DFT results

Crystal; Space group; lab value; Method; Remark; Formation energy [eV per atom]
In6P5As; C222; -; DFT (LDA); doubtful: it includes the strain energy of another functional's geometry; -0.19
Al6AsSb5; Cm, no. 8; -; rSCAN; doubtful: it includes the strain energy of another functional's geometry; -0.32
MgHgSe2; P-4m2, no. 115; -; DFT (LDA); -; -0.70
GaAl2Sb2As; P3m1, no. 156; -; optB88-vdW; -; -0.28
LaLuO3; P3m1, no. 156; -; LAK; doubtful: it includes the strain energy of another functional's geometry; -3.82
TiGeSiN4; Cm; -; DFT-PBE; doubtful: it includes the strain energy of another functional's geometry; -0.59
NbO2; Fm-3m, no. 225; NbO2 (I41/a): formation enthalpy = -799 kJ/mol (298 K); DFT-PBEsol; -; -2.47
Sc3CoBC3; Cm, no. 8; -; DFT (LDA); doubtful: it includes the strain energy of another functional's geometry; -0.51
VPtS2Se2; P3m1, no. 156; -; PET-OMat-S (machine-learned potential); doubtful: it includes the strain energy of another functional's geometry; -0.50
HfNi3; R-3m, no. 166; HfNi3 (P63/mmc): formation enthalpy = -200 kJ/mol, or -0.52 eV per atom; DFT-PBEsol; -; -0.54
CoCuAl4; P4/mmm, no. 123; -; DFT-PBE; -; -0.22
Be3GaPBi2; P-6m2, no. 187; -; PET-MAD-S 1.6 (machine-learned potential); -; 0.23